Simulation summary

BAs [P63/mmc], sheet, 2 layers; rev-vdW-DF2 (remark: doubtful); calculated band gap 0.31 eV; vs observed: bulk BAs (zincblende, F-43m): band gap 1.82 eV
ordered AlP0.8As0.2(100) surface [I-4], thickness t = 17.4 Å; HSE06@PBE; electron affinity 4.42 eV
lithium bismuthide(10-11) surface [P6_3/mmc], thickness t = 11.2 Å; PBEsol; calculated smallest direct gap 0.583 eV
antiperovskite Ca3PbO [Pm-3m], Mn on the Pb site, on 1 of 8 sublattice sites; r²SCAN (remark: doubtful: the moment doesn't fit the electron count, so bands are partly filled on this k-mesh); calculated gap between filled and empty levels 0.000 eV
GeSi4C [P3m1], neutral interstitial O atom, supercell size: 24 atoms, reference: pure elements; SCAN (remark: doubtful: it includes the strain energy of another functional's geometry); defect formation energy -3.24 eV
intermetallic Li2LuIn(110) surface [Fm-3m], thickness t = 9.6 Å; PBE; calculated band gap 0.00 eV
PdCo2Si6 (palladium cobalt silicide) [P-3m1], (10-11)-oriented surface, thickness t = 12.4 Å; PBE (remark: doubtful: it includes the strain energy of another functional's geometry); surface energy 1.15 J/m2
WMo2 [P-3m1], (10-10) surface, 7.7 Å film; r²SCAN (remark: doubtful: it includes the strain energy of another functional's geometry); surface energy 3.37 J/m2
VTaC2, (11-20) film, about 9 Å thick ({110} on the underlying cubic axes); WC; density of states within about 0.2 eV of the Fermi level 0.456 states/eV per atom
PbSiC2(11-20) surface [P3m1], thickness t = 6.8 Å; PBE; electron affinity 4.48 eV
Mg2HgS2Se [P3m1], Bi substituting for Se, 1 in 4; PBEsol; lattice constant a 4.103 Å; lattice constant c 10.27 Å; mean distance from the doped site to its 4 nearest neighbours 2.784 Å; change in volume per atom 1.354 %
Cd2MgZnS3Te [Pm], neutral Cd vacancy (next to 3 S and 1 Te), 32-atom cell, from the pure elements; PBEsol (remark: doubtful); defect formation energy 3.34 eV
zirconia, slab model of the (010) surface, approximately 8 Å thick; PBE; electron affinity 1.67 eV
SrCaAsI [Pmm2], at a (001) biaxial strain of +1%, indices referred to the ordered structure's axes; PBEsol; lattice constant a 4.880 Å; lattice constant b 4.957 Å; lattice constant c 7.172 Å
Li9PN2 [R-3m]; PBEsol; static permittivity 13.0
ordered Zr0.5Ti0.5O2(110) surface [C2/m], thickness t = 3.7 Å; PBEsol; electron affinity 3.57 eV
WGeSi [Fmm2], (010) surface, 14.0 Å film; PBE; mean distance to the nearest neighbour 2.577 Å; distance between the film's outermost nuclei 12.24 Å; shortest distance between two atoms 2.520 Å
ordered Ge1.5Si3.5C [Cm]; PBEsol; density of states within about 0.4 eV of the Fermi level 0.091 states/eV per atom
intermetallic FePtNi6 [P4/mmm]; PBEsol; energy of formation -0.06 eV/atom
NbWSe4 (niobium tungsten selenide) [P-6m2], neutral antisite Nb on the W sublattice, supercell size: 24 atoms, reference: pure elements; optB88-vdW (remark: doubtful: it includes the strain energy of another functional's geometry); defect formation energy -0.91 eV
bcc iron; MS2; density of states within about 0.2 eV of the Fermi level 0.865 states/eV per atom; mean Fermi velocity 4.478 10⁵ m/s; spin polarisation near the Fermi level 46.00 %; largest spin moment on one atom 2.177 μB; vs observed: ordered moment 2.2 μB (for Fe, neutron scattering)
WMoC (tungsten molybdenum carbide) [P2_1/c], (001)-oriented surface, thickness t = 6.0 Å; PBEsol; mean distance to the nearest neighbour 2.065 Å; distance between the film's outermost nuclei 4.634 Å; shortest distance between two atoms 2.035 Å
ordered Sn0.5Ge0.5Se2 [P-3m1], neutral antisite Ge on the Sn sublattice, 36-atom supercell; PBE+D3(BJ); density of states within about 0.4 eV of the Fermi level 0.288 states/eV per atom
MgZnGe2Sb4 [I-4], neutral Ge vacancy (site 2 of 2), supercell size: 32 atoms, reference: pure elements; LAK (remark: doubtful: it includes the strain energy of another functional's geometry); defect formation energy 1.50 eV
sulvanite copper niobium selenide; B3LYP; calculated widest gap near the Fermi level 2.626 eV; calculated gap between filled and empty levels 2.626 eV; vs observed: optical gap 2.17 eV (from a Tauc plot for direct transitions, at an unstated temperature, by diffuse reflectance, on a powder)
lithium tantalate(010) surface [Cmcm], thickness t = 7.5 Å; PBEsol; work function 5.36 eV
chalcopyrite CuAlS2 [I-42d], (110) surface, 7.5 Å film; PET-MAD-S 1.6 (machine-learned potential); surface energy 0.61 J/m2
RbLi6BiO6 (rubidium lithium bismuth oxide) [R-3m]; PBE; calculated widest gap near the Fermi level 2.810 eV; calculated gap between filled and empty levels 1.501 eV
Al2SeS [P-6m2], P substituting for Se, under -2.25% of biaxial strain in the (0001) plane, 1 in 8; PBEsol0 (remark: doubtful); calculated widest gap near the Fermi level 1.257 eV; net spin moment of the cell 0.500 μB; largest spin moment on one atom 0.128 μB
trivanadium tetrasulfide(0001) surface [P6_3/m], thickness t = 4.8 Å; vdW-DF (remark: doubtful); work function 4.57 eV
P2-type sodium cobalt oxide, neutral Co vacancy, 32-atom supercell; PBEsol; net spin moment of the cell 3 μB; largest spin moment on one atom 0.568 μB
TiPtPd2Si4 (titanium platinum palladium silicide) [Pm], neutral antisite Si on the Pd sublattice (11-fold site), 32-atom supercell; PBE; density of states within about 0.4 eV of the Fermi level 0.354 states/eV per atom